Computed values

Crystal, Space group, Case, Method, Remark, Result, observed
monoclinic Zr2GeSiO8, "Pm, #6", -, DFT-PBEsol, -, mean atomic volume 10.7 Å3/atom, -
Cd3Hg3SSe5, P3m1, -, Stillinger-Weber (force field), -, lowest optical phonon frequency at Γ (imaginary shown as negative) 26.96 cm^-1, -
monoclinic Cu2InAlO4, "C2/m, #12", -0.5% (001) biaxial strain, AM05, -, calculated Eg 1.00 eV, -
cubic Li3Cd, "Fm-3m, #225", -, PET-OMat-S (machine-learned potential), -, lowest optical phonon frequency at Γ (imaginary shown as negative) 169.2 cm^-1, -
H2SeO3, P1, -, r2SCAN+D3(BJ), -, mean atomic volume 10.6 Å3/atom, -
CsBr2F, P4/mmm, -, DFT (LDA), without LO-TO splitting, highest phonon wavenumber at q = 0 (without LO–TO splitting) 284 cm^-1, -
PbSn3O4, -, "sheet, uniaxial strain of +1.2% parallel to the shortest primitive vector", DFT-PBEsol, doubtful, E_vac − E_VBM 4.66 eV, -
monoclinic caustic soda, "P21/m, #11", +0.75% (010) biaxial strain, DFT-PBEsol, -, energy difference ΔE with respect to the unstrained lattice 0.126 meV atom⁻¹; mean in-plane stress (negative in compression) 0.621 GPa, -
rhombohedral Pb2HfZrO6, "R3m, #160", +2.4% (11-20) biaxial strain, DFT-PBE, -, mean atomic volume 15.3 Å3/atom, -
ScSbSeTe2, R3m, -, PBE+D3(BJ), without LO-TO splitting, highest phonon wavenumber at q = 0 (without LO–TO splitting) 243 cm^-1, -
monoclinic K4CuAgP2, "C2/m, #12", +0.5% (100) biaxial strain, SevenNet-l3i5 (machine-learned potential), -, mean atomic volume 28.1 Å3/atom, -
tetragonal Fe2Pt3Pd3, "P4mm, #99", -, DFT-PBEsol, -, mean atomic volume 14.2 Å3/atom, -
monoclinic CoPdNi2Ge4, "Pm, #6", +0.75% uniaxial strain parallel to [100], DFT-PBEsol, -, electronic DOS in a window of about ±0.2 eV centered on the Fermi energy 0.311 states/eV per atom; energy difference ΔE with respect to the unstrained lattice 0.185 meV atom⁻¹; σ_uniaxial (tensile > 0) 0.731 GPa, -
WReS3Se, -, sheet, DFT-PBEsol, -, formation energy from the elements -0.53 eV per atom, -
tetragonal MgCuBiBr, "P4/mmm, #123", -, DFT-PBE, -, mass per unit volume 6.301 g cm⁻³; mean nearest-neighbor separation 2.716 Å; a 4.275 Å; length of lattice vector c 5.432 Å; mean distance d_avg of the 6 nearest atoms from the Bi site 2.921 Å, -
HfSnS2Se2, P2/m, -, RPBE, -, total density of states (TDOS) at EF 0.124 states/eV per atom, -
WMo2C3, P-6m2, -, SevenNet-l3i5 (machine-learned potential), -, lowest optical phonon frequency at Γ (imaginary shown as negative) 71.25 cm^-1, -
CuAl2-type Ta2Ni, "I4/mcm, #140", -, LDA (VWN), -, electronic DOS in a window of about ±0.2 eV centered on the Fermi energy 1.004 states/eV per atom, -
hexagonal tin monocarbide, "P63mc, #186", -, HSE06@PBE, -, calculated Eg 1.44 eV, -
trigonal HgZnSe2, "P3m1, #156", +1% (0001) biaxial strain, DFT-r2SCAN, -, a 4.211 Å; length of lattice vector c 34.37 Å; mass per unit volume 6.667 g cm⁻³; mean nearest-neighbor separation 2.536 Å; shortest Se–X distance (X in the first shell) 2.443 Å; maximum distance from Se to its first-shell neighbors 2.656 Å, -
fluorite CdF2, Fm-3m, -, PBEsol+SOC, -, me* 0.36 m_e, electron mass 0.4 m_e
tetragonal Sr3HfZr2O9, "P4/mmm, #123", -, DFT-PBE, doubtful, hole eff. mass (directional harmonic avg.) 1.281 m_e, -
hexagonal MnFeAs, "P-62m, #189", +1.5% (10-10) biaxial strain, DFT-PBE, -, length of lattice vector c 3.388 Å; mass per unit volume 7.759 g cm⁻³; shortest Fe–X distance (X in the first shell) 2.361 Å; maximum distance from Fe to its first-shell neighbors 2.413 Å; (10-10) out-of-plane strain -1.368 %, "unstrained MnFeAs (P-62m): a = 6.263, c = 3.544 Å (diffraction)"
tetragonal Cs5Sr2As3, "I4/mmm, #139", -, WC, -, mean atomic volume 39.2 Å3/atom, -
PtPdSi2, Pmn21, -, MACE-MPA-0 (machine-learned potential), -, lowest optical phonon frequency at Γ (imaginary shown as negative) 47.49 cm^-1, -
orthorhombic barium metatitanate, "Amm2, #38", -1.6% (001) biaxial strain, PET-MAD-S 1.6+D3(BJ) (machine-learned potential), -, energy difference ΔE with respect to the unstrained lattice 7.328 meV atom⁻¹; mean in-plane stress (negative in compression) -5.904 GPa, -
tetragonal PbAl2HfO6, "P4/mmm, #123", at 6 GPa, RPBE, -, me* 0.52 m_e, -
monoclinic Al3PAsSb, "Cm, #8", -, PBE+D4, -, mean atomic volume 23.8 Å3/atom, -
cubic Ca2ZrTiO6, "Fm-3m, #225", -, SCAN, -, hole eff. mass (directional harmonic avg.) 1.268 m_e, -
orthorhombic Ti2N2O, "Cmc21, #36", "uniaxially strained by +1.5% along [100], zero transverse strain", DFT-PBE, -, calculated Eg 2.10 eV, -
tetragonal Fe2Co2PtNi, "P4mm, #99", +3.6% (001) biaxial strain, SevenNet-0 (machine-learned potential), -, mean atomic volume 12.2 Å3/atom, -
rhombohedral Co3In2, "R-3m, #166", -, DFT-PBE, -, magnetic moment per atom 0.75 μB per atom, -